Computed values

DFT-r2SCAN run on F₂La₂OSe (No. 176), (112̄0) face finished: r²SCAN adsorption energy E_ads of molecularly adsorbed H₂ = -0.16 eV
DFT-r2SCAN run on Ba8SrMg3Si6O24 (P31m), no spin finished: calculated energy band gap = 5.58 eV
DFT-r2SCAN run on C₄Sc₂V₃ (No. 87), (120) face finished: surface energy σ = 1.75 J/m^2
DFT-HSE06 run on NaScSnO4 (Pmc21) finished: calculated energy band gap = 4.51 eV
a fit to the RPA's screening (on r2SCAN's bands) run on enargite-type Cu₃PS₄ finished: inverse screening length = 1.32 Å⁻¹
r2SCAN+rVV10 run on AgMgSiTe₃ (No. 162) finished: magnetization M = 0.00 Bohr magnetons per atom
r2SCANh run on Ag7RhP8N16 (P2) finished: atomic volume = 10.9 A^3/atom
DFT-r2SCAN run on BiHg₃ (No. 123) finished: compression modulus = 29 GPa
DFT-r2SCAN run on CoCr₅Si₂ (No. 115) finished: magnetization M = 0.00 Bohr magnetons per atom
DFT-r2SCAN run on Zn2In2N3 (P-3m1) finished: calculated density = 6.21 g/cm³, decomposition energy ΔEd (compound minus competing phases) = 55 meV/atom, cohesive energy (E_coh) = 3.17 eV atom⁻¹, electronic density of states at the Fermi level N(EF) = 0.05 per eV per atom
DFT-r2SCAN run on Bi₂CaSn₂ (No. 166) finished: calculated density = 7.08 g/cm³, decomposition energy ΔEd (compound minus competing phases) = 61 meV/atom, cohesive energy (E_coh) = 2.93 eV atom⁻¹, electronic density of states at the Fermi level N(EF) = 0.07 per eV per atom
DFT-r2SCAN run on HfMg₂N₃ (No. 12), (101̄) face finished: surface energy σ = 0.73 J/m^2
DFT-r2SCAN run on Zr3In2C2 (R-3m), (0001) surface finished: vacuum work function = 4.36 eV
DFT-r2SCAN run on Ac₂BaO₄ (No. 62), (001) face finished: r²SCAN adsorption energy E_ads of molecularly adsorbed CH₄ = -0.15 eV
the study of doping limits (r2SCAN, against HSE06's band edges) run on BeCs₂S₄Ti (No. 70) finished: n-type pinning energy below the CBM = -0.06 eV
DFT-r2SCAN run on Ac₂Se₇Si₂ (No. 14) finished: ΔEf = -1.36 eV atom⁻¹
DFT-r2SCAN run on CHf₂N₄ (No. 164) finished: ΔEf = -1.31 eV atom⁻¹
r2SCAN+U+V (U and V by linear response) run on I₂NbTe₂ (No. 2), element: Nb finished: maximum local magnetic moment (r2SCAN+U+V) = 0.00 μ_B
DFT-HSE06 run on ordered CdTe₀.₅Se₀.₅ (No. 115) finished: calculated Eg^dir = 1.31 eV, calculated Eg^SOC = 1.07 eV, calculated density = 5.59 g/cm³, decomposition energy ΔEd (compound minus competing phases) = 16 meV/atom
r2SCAN+rVV10 run on AlGaIn₂Te₄ (No. 156) finished: ΔEf = -0.41 eV atom⁻¹
DFT-r2SCAN run on Al₅NiORh₃ (No. 119) finished: shear elastic modulus = 103 GPa, Young's modulus of elasticity = 262 GPa
DFT-HSE06 run on LaN₃W (No. 33) finished: calculated energy band gap = 1.51 eV; vs measured: LaN3W (R3c): band gap = 1.2 eV (powder)
DFT-r2SCAN run on CuZnAl2GeAs3Se2 (C222) finished: calculated density = 4.77 g/cm³, cohesive energy (E_coh) = 3.51 eV atom⁻¹
r2SCAN+rVV10 run on Li₆MgTe₄ (No. 137) finished: electron effective mass for density of states calculations = 0.72 m₀, m*_DOS,h = 2.67 m₀, closest approach in energy of the next band to the lowest conduction band in the vicinity of the CBM = 0.00 eV, smallest principal value of the conduction-band effective mass tensor = 0.37 m₀, heaviest principal electron mass = 0.40 m₀, abs(Ec↑ − Ec↓) = 0.00 eV